DFT results

When a (11-20) slab of ordered ZnS0.2Se0.4Te0.4 (R3m, #160) (film thickness 4.1 Å) is calculated with PBEsol, the mean nearest-neighbor separation is 2.388 angstrom, the slab thickness between the outermost nuclei is 2.871 angstrom and the shortest interatomic distance is 2.237 angstrom.
We ran PBEsol on ordered Na0.5Li0.5Ta0.25Nb0.75O3 (R3, #146) and found that its D_calc is 5.218 g/cm^3, its mean nearest-neighbor separation is 1.967 angstrom, its lattice parameter a is 5.335 angstrom, its c-axis length is 27.56 angstrom, its Ta–neighbour distance averaged over the 6 closest atoms is 1.996 angstrom and its Nb–neighbour distance averaged over the 6 closest atoms is 1.993 angstrom.
We ran PBEsol on TiTaRu2 (P4/mmm, #123) and found that its lowest optical-branch frequency at the BZ center (negative for an imaginary mode) is 130.6 cm^-1.
When a Zn dopant on an Al site (ZnAl) (6-fold site) in delta-Pd2Al3 (P-3m1, #164) (on 1 of 18 sublattice sites) is calculated with PET-OMAD-S (machine-learned potential), the energy of substitution is 0.65 eV.
When the neutral N vacancy (VN) (next to 6 Zr) in HfZr2CN2 (P3m1, #156) (24-site supercell) is calculated with r²SCAN, the mean radial displacement of the defect's first coordination shell (positive outward) is 0.048 angstrom and the displacement d_max of the most displaced host atom is 0.048 angstrom.
We ran PBE on a neutral Ga self-interstitial (Ga_i) in ordered InGa0.5Al0.5O3 (P-6m2, #187) (30-site supercell) and found that its displacement d_max of the most displaced host atom is 1.076 angstrom.
When CsRbSnBrCl5 (Imm2, #44) is calculated with PBE, the heat of formation is -1.52 eV/atom.
When CoCuGaAs (Pmn21, #31) is calculated with PBE, the cell volume per atom is 14.2 Å3/atom.
We ran PBE on a (010) slab of ordered NbAs0.5P0.5 (Pc, #7) (film thickness 14.3 Å) and found that its electron affinity (EA) is 4.03 eV.
When alpha-quartz silicon dioxide (P3221, #154) is calculated with MACE-MPA-0 (machine-learned potential), the cell volume per atom is 13.4 Å3/atom. Measurements on it find a volume of 12.57 Å³/atom (diffraction).
We ran rigid-ion Morse (force field) on a (010) slab of ordered Mg0.5Zn0.5O (Pmc21, #26) (film thickness 5.7 Å) and found that its surface energy γ is 1.22 J/m2.
We ran PBE on a (110) film of CsI (caesium iodide) (~11 Å thick, outermost Cs replaced by Tl) and found that its calculated minimum direct band gap is 2.770 eV.
We ran PBE+D3 on a (100) slab of BeCdSn2P4 (I-4, #82) (film thickness 14.2 Å) and found that its IP is 4.62 eV.
We ran PET-OMat-S+D3(BJ) (machine-learned potential) on the neutral O vacancy (VO) in wurtzite zinc(II) oxide (P63mc, #186) (Zn-rich case, periodic cell with 36 atoms) and found that its formation energy E_f is 0.91 eV.
We ran PBE+D3(BJ) on a sheet of SnZnSe2 (R3m, #160) (number of layers: 4) and found that its cleavage energy is 0.46 J/m2.
When MgZnSe2 (P4/mmm) is calculated with PBE, the cell volume per atom is 20.2 Å3/atom.
We ran r²SCAN on a Fe dopant on a Cd site (FeCd) (site 2 of 2) in AgCd2AlTe4 (Amm2, #38) (12.5% Fe doping) and found that its lattice parameter a is 9.009 angstrom, its lattice constant b is 8.947 angstrom, its c-axis length is 12.94 angstrom, its average bond length at the dopant site (4 nearest neighbors) is 2.676 angstrom and its per-atom volume change ΔV/V0 is -1.294 %.
When N substituting for C (next to 4 Nb and 2 Ta) in Ta2NbC3 (I4/mmm) (1 in 15) is calculated with PBEsol, the energy of substitution is -1.11 eV.
When a (010) slab of beta-NaFeO2-type LISe (film thickness 4.3 Å) is calculated with PBE, the electron affinity (EA) is 3.94 eV.
When the (100) surface of TaWN2 (Imm2) (7.2 Å film) is calculated with r²SCAN, the work function Φ is 4.66 eV.
We ran PBEsol on tetragonal magnesium difluoride and found that its cell volume per atom is 11.0 Å3/atom. When it is measured, the volume is 10.73 Å³/atom (diffraction).
When the (10-10) surface of Ti2CN (R-3m) (4.3 Å film) is calculated with r²SCAN, the work function Φ is 3.99 eV.
We ran PBE on Ni2Ga3 (P-3m1, #164) and found that its DOS within ~0.2 eV of EF is 0.290 states/eV per atom.
We ran r²SCAN on Ta substituting for Mo (site 4 of 4) in TiMo2SiC4 (P3m1) (8.33% Ta) and found that its DOS within ~0.4 eV of EF is 0.462 states/eV per atom.
We ran PBEsol on GeSi5 (I-4m2, #119) and found that its lattice parameter a is 3.876 angstrom and its c-axis length is 16.42 angstrom.
We ran PBE on a N dopant on an O site (NO) (site 1 of 4) in LaTaO4 (lanthanum orthotantalate) (Cmc21, #36) (12.5% N doping) and found that its lattice parameter a is 4.016 angstrom, its lattice constant b is 15.08 angstrom, its c-axis length is 5.662 angstrom, its average bond length at the dopant site (2 nearest neighbors) is 2.037 angstrom and its per-atom volume change ΔV/V0 is 1.641 %.
We ran r2SCAN+D3(BJ)-ATM on ThCu2Si2 (I4/mmm, #139) and found that its DOS within ~0.2 eV of EF is 0.272 states/eV per atom.
We ran r²SCAN on a (110) slab of zinc blende indium(III) antimonide (F-43m, #216) (film thickness 11.5 Å) and found that its electron affinity (EA) is 3.90 eV. Experimentally, it has an electron affinity of 4.59 eV (single crystal, (110) face, photoelectric threshold minus gap).
We ran LDA on the neutral I vacancy (VI) in GeBrI (P3m1, #156) (27-atom simulation cell, with respect to the elemental phases) (remark: doubtful: it includes the strain energy of another functional's geometry) and found that its formation energy E_f is 2.87 eV.
When enargite-type copper(I) tetrathiophosphate is calculated with r²SCAN, the lattice parameter a is 7.224 angstrom, the lattice constant b is 6.289 angstrom and the c-axis length is 6.038 angstrom. Measurements on Cu3PS4 (Pmn21) find a = 7.282, b = 6.339, c = 6.075 Å (diffraction, on the paper's own axes).
We ran PBEsol on the neutral O vacancy (VO) (site 4 of 6) in ordered In0.5Ga1.5O3 (Cm, #8) (30-site supercell) and found that its mean radial displacement of the defect's first coordination shell (positive outward) is -0.058 angstrom and its displacement d_max of the most displaced host atom is 0.253 angstrom.
We ran PBEsol on a Br dopant on a Te site (BrTe) in PtTe (R-3m, #166) (+1% biaxial strain in the (0001) plane, 1/14 doping) and found that its energy of substitution is 0.46 eV.